According to SevenNet-0 (machine-learned potential), TiIn (space group P4/mmm) has a volume of 19.2 Å³/atom. At the r²SCAN level, ordered Ge0.375Si0.625 (space group R3m) shows a volume of 21.0 Å³/atom. According to MACE-MPA-0 (machine-learned potential), CoPt2Ni3 (space group Cm) (+1.6% biaxial strain in the (100) plane) has a volume of 13.0 Å³/atom. According to PET-OMat-S (machine-learned potential), alpha-CsPbBr3 (+2% biaxial strain in the (111) plane) has a volume of 43.9 Å³/atom. When unstrained CsPbBr3 (Pm-3m) is measured, the volume is 40.45 Å³/atom (diffraction). At the PET-OMat-S (machine-learned potential) level, V2S5 (space group Cmmm) shows a volume of 22.0 Å³/atom. According to GGA-PBEsol, NbW (space group P4/mmm) has a volume of 16.8 Å³/atom. At the rVV10 level, WNbS4 (space group P-6m2) shows a volume of 19.3 Å³/atom. At the LDA level, GeWO5 (space group Pmma) shows a volume of 10.7 Å³/atom. According to rev-vdW-DF2, PbSnS2 (space group P-1) has a volume of 25.5 Å³/atom. At the GFN1-xTB (tight binding) level, Ti5C2N3 (space group C2/m) (+1% biaxial strain in the (001) plane) shows a volume of 9.6 Å³/atom. At the GFN1-xTB (tight binding) level, GaAl2As3 (space group P3m1) (+1% biaxial strain in the (0001) plane) shows a volume of 22.7 Å³/atom. At the GGA-PBE level, cubic perovskite YRh3B (+1.5% biaxial strain in the (110) plane) shows a volume of 15.2 Å³/atom. Experimentally, unstrained YRh3B (Pm-3m) has a volume of 14.44 Å³/atom (diffraction). At the PET-OMat-S (machine-learned potential) level, TiNb2CN2 (space group P-3m1) shows a volume of 10.7 Å³/atom. At the PET-MAD-S 1.6 (machine-learned potential) level, HfCoIr2Si4 (space group Pm) (+3% biaxial strain in the (001) plane) shows a volume of 14.7 Å³/atom. At the GFN1-xTB (tight binding) level, In2GaP3 (space group P3m1) shows a volume of 24.9 Å³/atom. According to PET-OMat-S (machine-learned potential), ordered Co2Ge0.5Si0.5 (space group P-6m2) has a volume of 11.1 Å³/atom. According to PET-OMAD-S (machine-learned potential), ordered Si0.5Ge0.4Sn0.1 (space group R3m) (+0.8% biaxial strain in the (0001) plane) has a volume of 22.6 Å³/atom. According to GGA-PBE, Pd4SiGe3 (space group I4mm) (-0.8% uniaxial strain along [100]) has a volume of 15.7 Å³/atom. According to PBEsol+D3, In3P2As (space group C222) has a volume of 26.3 Å³/atom. At the Stillinger-Weber (force field) level, Cd4Zn2S3Se3 (space group P3m1) (+0.75% biaxial strain in the (0001) plane) shows a volume of 24.8 Å³/atom. At the GGA-PBEsol level, ErCoAgB2 (space group I-4m2) shows a volume of 12.1 Å³/atom. According to LDA, Zn3S2Te (space group P3m1) (-2% biaxial strain in the (0001) plane) has a volume of 20.7 Å³/atom. At the GGA-PBE level, ordered Ba0.5Sr0.5ZrO3 (space group Imm2) (-1.2% uniaxial strain along [001]) shows a volume of 14.6 Å³/atom. According to PET-OMat-S (machine-learned potential), Ba2Sn3 (space group Immm) (+0.8% biaxial strain in the (010) plane) has a volume of 37.3 Å³/atom.